B₇N₄P₃ (space group I-4m2, no. 119), uniaxial [100] strain of +3% | GFN1-xTB (tight binding) | volume: 8.4 Å³ per atom
Se (selenium) (space group R-3m, no. 166) | rVV10 | volume: 27.5 Å³ per atom; vs observed: Se (P21/c): volume = 29.81 Å³/atom (299 K, diffraction)
Ru₂TiNiAl₄ (space group P4mm, no. 99) | HSE06 hybrid DFT | volume: 13.6 Å³ per atom
Ti₄PtNiAl₆ (space group Imm2, no. 44), +1% isotropic strain within the (001) plane | GGA-PBEsol | volume: 15.0 Å³ per atom
Ni₅O₈ (space group F-43m, no. 216) | GGA-PBEsol | volume: 9.7 Å³ per atom
HfPdAu₆ (space group C2/m, no. 12), ordered, space group C2/m, 83% unlike pairs | GGA-PBEsol | volume: 17.0 Å³ per atom
Rb₂Cu₂TiS₄ (space group P4₂/mcm, no. 132), -0.5% isotropic strain within the (001) plane | GGA-PBEsol | volume: 22.2 Å³ per atom; vs observed: unstrained Rb2Cu2TiS4 (P42/mcm): volume = 22.95 Å³/atom (153 K, diffraction)
In₃AlN₃As (space group Pm, no. 6) | DFT-LDA | volume: 16.5 Å³ per atom